crystal  symmetry  system  measured  functional  remark  result
TiVCl6  C2/m  Co substituting for V, 1 in 4  -  HSE03  -  theoretical largest spacing between adjacent energy levels near the Fermi level 1.175 eV; theoretical HOMO-LUMO energy gap ΔEHL 1.175 eV; total spin magnetic moment of the cell 0.000 Bohr magnetons; largest local magnetic moment (spin contribution) 2.671 Bohr magnetons
AlInCu2O4  #51  neutral Cu-on-In antisite (Cu_In), 32-atom cell  -  HSE  doubtful  theoretical largest spacing between adjacent energy levels near the Fermi level 1.558 eV
beta-GaTe  -  -  GaTe (P63/mmc): smallest direct gap 1.45 eV (film, optical transmission)  r²SCAN  -  theoretical largest spacing between adjacent energy levels near the Fermi level 0.531 eV; theoretical HOMO-LUMO energy gap ΔEHL 0.531 eV
MgAl2O4  Cmcm  As substituting for Al, 1 in 20  -  HISS  -  theoretical largest spacing between adjacent energy levels near the Fermi level 6.142 eV; theoretical HOMO-LUMO energy gap ΔEHL 6.142 eV